Computed values

With r2SCAN, we obtain for rock salt PbSe (+2.4% [001] uniaxial strain) a direction-averaged hole mass mh (harmonic mean) of 0.137 m₀, an energy difference ΔE with respect to the unstrained lattice of 5.939 meV/atom and an axial stress under uniaxial loading (tensile positive) of 2.590 GPa. Experimentally, unstrained PbSe (Fm-3m) has a hole mass of 0.34 m_e (300 K). With PBEsol, we obtain for 3C-SiC [F-43m] (at 10 GPa) a direction-averaged hole mass mh (harmonic mean) of 0.504 m₀, a shear modulus (VRH average) of 195.4 GPa, an E_VRH of 468.4 GPa, a C11 of 427.7 GPa and a C12 of 174.1 GPa. When SiC (3C, F-43m) at ambient pressure is measured, the hole mass is 0.45 m_e, the Young's modulus is 410 GPa (polycrystal) and the C12 is 136 GPa. When SiC (cubic, F-43m) at ambient pressure is measured, the C11 is 390 GPa. When SiC (zinc blende (3C, beta), F-43m) at ambient pressure is measured, the shear modulus is 192 GPa (quoted earlier experiment). Calculations on anti-CdCl2-type Cs2O (under 1.5 GPa pressure) with PBEsol yield a direction-averaged hole mass mh (harmonic mean) of 1.492 m₀, a shear modulus (VRH average) of 7.84 GPa, an E_VRH of 20.88 GPa, a C11 of 34.63 GPa and a C12 of 15.63 GPa. With GLLB-SC, we obtain for B1 SrTe (+1.6% (001) biaxial strain, out-of-plane dimension fixed) a direction-averaged hole mass mh (harmonic mean) of 0.425 m₀. With r2SCAN, we obtain for SnSiO4 [I-4] (on the lattice of GeSiO4) (remark: doubtful) a direction-averaged hole mass mh (harmonic mean) of 3.130 m₀. With GLLB-SC, we obtain for AlB2N3 [I-4m2, #119] (ε_biax = +1% in the (100) plane) (remark: doubtful) a direction-averaged hole mass mh (harmonic mean) of 0.703 m₀. Calculations on zinc-blende GaAs [F-43m] (-1.5% biaxial strain in the (111) plane) with r2SCAN+rVV10 yield a direction-averaged hole mass mh (harmonic mean) of 0.134 m₀, an energy difference ΔE with respect to the unstrained lattice of 5.725 meV/atom and a mean in-plane stress σ∥ (positive = tensile) of -2.788 GPa. In experiments on unstrained GaAs (F-43m), the hole mass is 0.5 m_e (averaged). Calculations on Al2AsInP2 [I-4m2, #119] (keeping the InAl2P2Sb lattice) with mBJ yield a direction-averaged hole mass mh (harmonic mean) of 0.316 m₀. With revPBE, we obtain for ordered Sc0.5In0.5N [R-3m, #166] a direction-averaged hole mass mh (harmonic mean) of 0.426 m₀. Calculations on 1T-S2Sn with PBE+D3 yield a direction-averaged hole mass mh (harmonic mean) of 0.805 m₀. Calculations on hexagonal diamond Si (under 4 GPa pressure) with SCC-DFTB (tight binding) yield a direction-averaged hole mass mh (harmonic mean) of 0.240 m₀. Measurements on Si (Fd-3m) at ambient pressure find a hole mass of 0.537 m_e. Calculations on CdCl4Tl2 [I4/mmm, #139] (keeping the Cs2CdCl4 lattice) with vdW-DF2 (remark: doubtful) yield a direction-averaged hole mass mh (harmonic mean) of 1.661 m₀. With PBE+D3(BJ), we obtain for 1T-Se2Sn (remark: doubtful: the gap is so narrow that the bands may be inverted) a direction-averaged hole mass mh (harmonic mean) of 0.466 m₀. Calculations on Br4K2Pd [P4/mmm, #123] (+2% [001] uniaxial strain) with SCAN (remark: doubtful) yield a direction-averaged hole mass mh (harmonic mean) of 3.498 m₀. Calculations on CdPb2Te3 [P-3m1, #164] with mBJ yield a direction-averaged hole mass mh (harmonic mean) of 0.423 m₀. Calculations on BGaP2 [P3m1, #156] (ε_biax = +1.2% in the (0001) plane) with PBEsol yield a direction-averaged hole mass mh (harmonic mean) of 0.317 m₀, an energy difference ΔE with respect to the unstrained lattice of 3.462 meV/atom and a mean in-plane stress σ∥ (positive = tensile) of 2.962 GPa. Calculations on rock salt CaSe [Fm-3m, #225] (-3% (001) biaxial strain, out-of-plane dimension fixed) with PBEsol yield a direction-averaged hole mass mh (harmonic mean) of 0.360 m₀, an energy difference ΔE with respect to the unstrained lattice of 22.21 meV/atom and a mean in-plane stress σ∥ (positive = tensile) of -5.044 GPa. Calculations on zinc blende OZn with RPBE yield a direction-averaged hole mass mh (harmonic mean) of 0.358 m₀. When OZn (wurtzite, P63mc) is measured, the hole mass is 0.59 m_e. Calculations on rock-salt CaS [Fm-3m] with PBEsol yield a direction-averaged hole mass mh (harmonic mean) of 0.479 m₀. Calculations on perovskite CdCsF3 (ε_biax = +1% in the (001) plane) with LDA (remark: doubtful) yield a direction-averaged hole mass mh (harmonic mean) of 0.956 m₀. Calculations on GaP with PBE yield a direction-averaged hole mass mh (harmonic mean) of 0.190 m₀. Measurements on GaP (F-43m) find a hole mass of 0.5 m_e (298 K). Calculations on anatase O2Ti [I4_1/amd, #141] (under 7.5 GPa pressure) with GFN1-xTB (tight binding) (remark: doubtful) yield a direction-averaged hole mass mh (harmonic mean) of 2.579 m₀. As measured, O2Ti (anatase, I41/amd) at ambient pressure has a hole mass of 0.8 m_e (298 K). Calculations on ZrHfO4 [I41/a] with PBEsol (remark: doubtful) yield a direction-averaged hole mass mh (harmonic mean) of 1.604 m₀. Calculations on Sc2InYN4 [Cmmm] with r2SCAN (remark: doubtful) yield a direction-averaged hole mass mh (harmonic mean) of 0.473 m₀.